Computed values

Q: What does CHGNet 0.3.0+D3(BJ) (machine-learned potential) give for chromous fluoride (space group P21/c) (+2.4% biaxial strain parallel to (100), zero out-of-plane strain)?
A: The minimum optical phonon frequency ω_min at the Γ point (imaginary modes negative) is 41.74 cm-1.

Task: estimate the MACE-MPA-0 (machine-learned potential) result for Ta3Al5 (space group Pmmm) (+2.4% isotropic strain within the (010) plane).
Answer: average volume per atom 16.5 A^3/atom

Q: What does r2SCAN meta-GGA give for YGa3 (space group Pm-3m)?
A: The bulk modulus is 73 GPa.

Q: What does DFT (PBE) give for CaOsO2Se (space group P4/mmm) (on the lattice of CaOsO2S)?
A: The highest spin magnetic moment among all atomic sites is 0.099 μB.

Task: estimate the DFT (PBEsol) result for GeSi7 (space group Pmm2) (+3% shear deformation between [100] and [010]).
Answer: calculated min. direct gap 0.442 eV

Q: What does vdW-DF-C09 give for SnNF (space group F-43m)?
A: The average volume per atom is 12.4 A^3/atom.

Measurements on Cu (Fm-3m) find a volume of 11.58 Å³/atom (diffraction).
Q: What does r2SCAN meta-GGA give for fcc copper?
A: The average volume per atom is 11.4 A^3/atom.

Task: estimate the r2SCAN meta-GGA result for RbNb4O5F (space group P4/mmm) (using the KNb4O5F cell parameters).
Answer: density of electronic states g(E) within roughly 0.4 eV on either side of the Fermi level 0.202 states/eV per atom

When MoSSe (P3m1) is measured, the band gap is 1.96 eV (film, 1 layer, 13 K, scanning tunnelling spectroscopy).
Task: estimate the GW (G0W0@PBE) result for bulk Janus 3R-MoSSe (-3% isotropic strain within the (0001) plane).
Answer: calculated band gap 1.12 eV

Task: estimate the PBE+D3(BJ) result for LiAuI4 (space group P21/c).
Answer: calculated min. direct gap 0.612 eV

Measurements on NiO (Fm-3m) find a Poisson's ratio of 0.28 (single crystal, 298 K), a longitudinal speed of sound of 6.58 km/s (298 K), a transverse speed of sound of 3.68 km/s (293 K) and a Debye temperature of 578 K (NaCl type, from elastic constants).
Task: estimate the DFT (PBE) result for rock-salt nickel monoxide (remark: not the ground state).
Answer: polycrystalline Poisson's ratio ν (Hill average) 0.335, longitudinal sound speed in the polycrystalline material 6.478 km/s, transverse wave speed cT in a polycrystalline solid 3.230 km/s and Debye temperature from elastic constants 509.1 K

Task: estimate the r2SCAN+rVV10 result for cuprous iodide (space group P4/nmm) (+2% [110] uniaxial strain).
Answer: E_strain -0.137 meV per atom and uniaxial stress σ (positive in tension) -0.071 GPa

Q: What does DFT (PBEsol) give for a freestanding sheet of SnSeTe (remark: doubtful)?
A: The electron work function is 5.46 eV.

Q: What does DFT (PBE) give for Sr2InNbS6 (space group Pmm2)?
A: The hole effective mass (harmonic mean over directions) is 0.711 m_e.

Task: estimate the DFT (PBEsol) result for Hf2N (space group P42/mnm) (+3.6% biaxial strain in the (001) plane).
Answer: lattice parameter along the a axis 5.479 Å, c 3.168 Å, D_calc 12.96 g/cm³, average nearest-neighbor distance 2.227 Å, minimum first-shell distance around Hf 2.227 Å and longest Hf bond length in the first coordination shell 2.309 Å

Task: estimate the HSEsol result for layered lithium cobaltate (space group R-3m) (-1.5% isotropic strain within the (11-20) plane).
Answer: calculated band gap 4.04 eV

Task: estimate the non-SCC DFTB (tight binding) result for α-cristobalite silicon(IV) oxide (-0.75% isotropic strain within the (001) plane).
Answer: E_strain 0.337 meV per atom and average in-plane stress (tensile positive) -0.527 GPa

Q: What does DFT (PBEsol) give for L12 Ni3Fe (space group Pm-3m) (remark: doubtful)?
A: The mean Fermi velocity ⟨vF⟩ is 3.356 10⁵ m/s.

Measurements on Si0.75Ge0.25 (diamond-type random alloy, Fd-3m) find a highest zone-centre phonon of 502 cm⁻¹ (film, 300 K, Raman scattering).
Q: What does DFT-LDA give for GeSi3 (space group R3m) (+0.75% isotropic strain within the (0001) plane) (remark: without LO-TO splitting)?
A: The highest-frequency Γ mode without LO–TO splitting is 494 cm-1.

Task: estimate the AM05 result for rock-salt hafnium(III) nitride (space group Fm-3m) (remark: without LO-TO splitting).
Answer: highest-frequency Γ mode without LO–TO splitting 500 cm-1

In experiments on BiTaO4 (Pnna), the volume is 13.72 Å³/atom (diffraction).
Task: estimate the PET-OMAD-S (machine-learned potential) result for bismuth orthotantalate (space group Cmmm).
Answer: average volume per atom 14.1 A^3/atom

Task: estimate the r2SCAN meta-GGA result for Ta2In3 (space group P4/m).
Answer: average volume per atom 19.9 A^3/atom

Task: estimate the r2SCAN meta-GGA result for Ge2GaSbTe5 (space group Cm).
Answer: D_calc 5.712 g/cm³, average nearest-neighbor distance 2.722 Å, lattice parameter along the a axis 13.14 Å, cell length b 6.038 Å, c 9.642 Å and lattice angle β of the conventional cell 132.2 deg

Task: estimate the DFT (PBEsol) result for a freestanding sheet of WMoTe4 (biaxially strained in plane by -1.2%).
Answer: EA 3.63 eV